r²SCAN predicts that Pa2SrO6 (Immm, No. 71) has a calculated E_g of 3.24 eV.

HSE06+D3 predicts that Tl3LuO4 (P3m1) has a magnetization M of 0.00 μ_B/atom.

r2SCAN+U gives murdochite-type MnMg6O8 a calculated minimum vertical gap between the valence and conduction bands of 3.52 eV.

r2SCAN+U+rVV10 predicts that NbTi2Cl6 (P-31m, No. 162) (remark: the magnetic order is undecided) has a maximum local magnetic moment of 1.77 Bohr magnetons and a saturation magnetization of 0.06 T.

HSE06 gives LiRhSe2 (P-3m1) a calculated E_g of 1.27 eV.

PBE gives bismuth orthophosphate (BiPO4) (P3121, No. 152) a D_calc of 6.17 g/cc, a decomposition energy ΔE_d (compound minus competing phases) of 52 meV atom⁻¹ and an energy of cohesion of 4.95 eV/atom. In the lab, BiPO4 (P3121) shows a density of 5.534 g/cm³ (ximengite, X-ray).

r²SCAN predicts that NdP5 (P21/m, No. 11) has a ΔE_f of -0.66 eV/atom.

r²SCAN gives Ir2BaP2 (P4/nmm, No. 129) a D_calc of 9.68 g/cc, an energy of cohesion of 5.39 eV/atom and a density of states at the Fermi level of 0.54 per eV per atom.

PBE gives Be2Li10O7 (C2, No. 5) a V/N of 8.3 A^3/atom.

PBE predicts that NaTa3N5 (Cmcm) has a ΔE_f of -0.95 eV/atom.

r2SCAN+U predicts that MnVWO6 (P42nm) (remark: the magnetic order is undecided) has a maximum local magnetic moment of 4.02 Bohr magnetons, a saturation magnetization of 0.72 T and a FM stabilisation energy against the most favourable competing order of 0.0 meV per magnetic atom.

r²SCAN gives Na2Ge3O6 (R-3) a calculated minimum vertical gap between the valence and conduction bands of 3.04 eV.

r²SCAN gives silver chromium thiophosphate (AgCrP2S6) (P2/c, No. 13) a V/N of 21.4 A^3/atom. As measured, it has a volume of 20.32 Å³/atom (diffraction).

r2SCAN+rVV10 gives Co2TeSeBr2 (Pmm2) a ΔE_f of -0.31 eV/atom.

r²SCAN gives IrLaPH (P4/nmm, No. 129) a V/N of 16.4 A^3/atom.

r2SCAN+rVV10 predicts that Ta2KCsS6 (P3m1, No. 156) has a ΔE_f of -1.31 eV/atom.